r2SCAN+rVV10 run on Ba2CuAuSb2 in #187 finished: mean Bader charge (Ba) = 1.33 e, mean Bader charge (Cu) = -0.19 e, mean Bader charge (Au) = -0.84 e, mean Bader charge (Sb) = -0.82 e
r2SCAN + spin-orbit coupling run on YScSe3 in R3c finished: valence split off energy = 0.42 eV, valence spin splitting = 0.00 meV, conduction spin splitting = 4 meV
r²SCAN run on MgRhZn in #38 finished: mean Bader charge (Mg) = 1.56 e, mean Bader charge (Rh) = -1.52 e, mean Bader charge (Zn) = -0.04 e
r²SCAN run on CuAsF6 in #12 finished: mean Bader basin volume (Cu) = 11.2 Å³, mean Bader basin volume (As) = 5.6 Å³, mean Bader basin volume (F) = 14.6 Å³
r²SCAN run on Er5Tl3 in #193 finished: volume = 27.9 Å³ per atom
r²SCAN run on Y6P5Se in C2/m finished: reflectance (450 nm) = 34 %, reflectance (550 nm) = 34 %, reflectance (633 nm) = 33 %, reflectance (650 nm) = 33 %
r²SCAN run on Y3Cu2Al4 in C2/m finished: bulk modulus = 80 GPa
r²SCAN run on Sr4Pt3Zn in #25 finished: reflectance (450 nm) = 44 %, reflectance (550 nm) = 45 %, reflectance (633 nm) = 43 %, reflectance (650 nm) = 43 %
r²SCAN run on Nb2Ni2Ru in #127 finished: interband ε2 (3 eV) = 30, interband ε2 (5 eV) = 11
r2SCAN shifted to the HSE06 gap run on BiGa2RuO8 in #65 finished: refractive index at 589 nm (along a) = 3.56, refractive index at 589 nm (along b) = 2.81, refractive index at 589 nm (along c) = 3.29
r²SCAN run on K3TlSc2O6 in #12 finished: electron mass (at 5° from a) = 0.58 m_e, electron mass (along b) = 0.62 m_e, electron mass (at 5° from the normal to the ab plane) = 0.95 m_e
r2SCAN+U+rVV10 run on MnHCl3 in #2 finished: distance to the next valence band of its spin = 0.08 eV
r2SCAN+rVV10 run on SrTi8S16 in #164 finished: electrons per atom (filled shells, Ti 3d) = 2.6, electrons per atom (filled shells, S 3p) = 4.6, band centre from the Fermi level (filled shells, S 3p) = -3.57 eV
r²SCAN run on kesterite Cu2MgSnSe4 finished: shear modulus = 22.6 GPa, Young's modulus = 60.2 GPa, Poisson ratio = 0.33, density = 5.07 g/cm³, hydrostatic bulk modulus = 59.2 GPa, universal anisotropy index = 0.92 [expt.: Cu2MgSnSe4 (tetragonal, I-42m): density = 5.188 g/cm³ (polycrystal, directly measured)]
r²SCAN run on K3GdV2O8 in #11 finished: mean Bader basin volume (K) = 18.9 Å³, mean Bader basin volume (Gd) = 14.6 Å³, mean Bader basin volume (V) = 7.3 Å³, mean Bader basin volume (O) = 16.4 Å³
r²SCAN run on ZrGe2 in Cmcm finished: plasma frequency = 3.48 eV, rms Fermi velocity = 5.70 ×10⁵ m/s, resistivity times mean free path = 25.6 ×10⁻¹⁶ Ω m², lowest plasma frequency = 2.17 eV, highest plasma frequency = 4.01 eV, resistivity times mean free path along best axis = 19.2 ×10⁻¹⁶ Ω m²
r²SCAN run on TmB2C2 in #127 finished: volume = 9.8 Å³ per atom [expt.: volume = 9.86 Å³/atom (diffraction)]
r2SCAN+rVV10 run on Rb6I3Br2Cl in #12 finished: volume = 43.3 Å³ per atom
r²SCAN run on SrSi2B2O8 in Pnma finished: shear modulus = 62.6 GPa, Young's modulus = 155 GPa, Poisson ratio = 0.24, density = 3.37 g/cm³, hydrostatic bulk modulus = 90.5 GPa, universal anisotropy index = 0.72
r2SCAN+rVV10 run on Ag2HgSnSe2S2 in #42 finished: bulk modulus = 52 GPa
r2SCAN+rVV10 shifted to the HSE06 gap run on Sc2CBr2 in R-3m finished: calculated onset above band gap = 0.51 eV, onset of direct absorption at 10 per μm = 2.05 eV, direct absorption at 589 nm = 19 per μm, efficiency of an ideal solar cell 0.5 μm thick by direct absorption = 15.6 %
r2SCAN+rVV10 run on In2Te in #63 finished: volume = 29.9 Å³ per atom
r²SCAN run on V3Zn3Al in P63/m finished: field gradient Vzz (V) = -1.77 ×10²¹ V/m², field gradient's asymmetry (V) = 0.97, quadrupole coupling size (V) = 2.22 MHz, highest NQR line (V) = 0.428 MHz, field gradient Vzz (Zn) = -4.09 ×10²¹ V/m², field gradient's asymmetry (Zn) = 0.15
r2SCAN+rVV10 run on Cd4Se3S in Pmn21 finished: electron density of states mass = 0.11 m_e, effective density of conduction states at 300 K = 9.7e+17 per cm³, distance to the next conduction band = 1.46 eV, hole mass = 1.1 m_e, hole density of states mass = 1.6 m_e, effective density of valence states at 300 K = 5e+19 per cm³
r²SCAN run on CsBa(CO3)F in #187 finished: distance to the next valence band = 1.01 eV
r2SCAN+rVV10 run on C6H11N2O4P in #20 finished: electron mass (along a) = 4.6 m_e, electron mass (along b) = 5.2 m_e, electron mass (along c) = 8.7 m_e
r2SCAN+U+rVV10 run on Fe3IBr7 in #1 finished: field gradient Vzz (I) = -24.5 ×10²¹ V/m², field gradient's asymmetry (I) = 0.19, quadrupole coupling size (I) = 407 MHz, highest NQR line (I) = 121 MHz
r²SCAN run on Ca2PdP3 in #69 finished: nearest neighbours (P–P) = 2.18 Å, nearest neighbours (Pd–P) = 2.33 Å, nearest neighbours (Ca–P) = 2.80 Å
r2SCAN+U run on Co3Mn3Ti2O16 in Cm finished: bulk over shear modulus = 1.90, longitudinal sound speed = 7.43 km/s, transverse sound speed = 4.13 km/s, mean sound speed = 4.60 km/s, Debye temperature = 632 K, minimum lattice thermal conductivity = 1.9 W/(m K)
r²SCAN run on CaPd6In5 in #65 finished: mean Bader basin volume (Ca) = 12.0 Å³, mean Bader basin volume (Pd) = 19.7 Å³, mean Bader basin volume (In) = 17.1 Å³
r²SCAN run on CaLa2RuO6 in #14 finished: shear modulus = 48.7 GPa, Young's modulus = 132 GPa, Poisson ratio = 0.35, density = 6.25 g/cm³, hydrostatic bulk modulus = 148 GPa, universal anisotropy index = 0.45
r2SCAN+rVV10 run on Ba5P9 in #43 finished: plasma frequency = 1.05 eV, rms Fermi velocity = 2.55 ×10⁵ m/s, resistivity times mean free path = 121 ×10⁻¹⁶ Ω m², lowest plasma frequency = 0.72 eV, highest plasma frequency = 1.26 eV, resistivity times mean free path along best axis = 88.4 ×10⁻¹⁶ Ω m²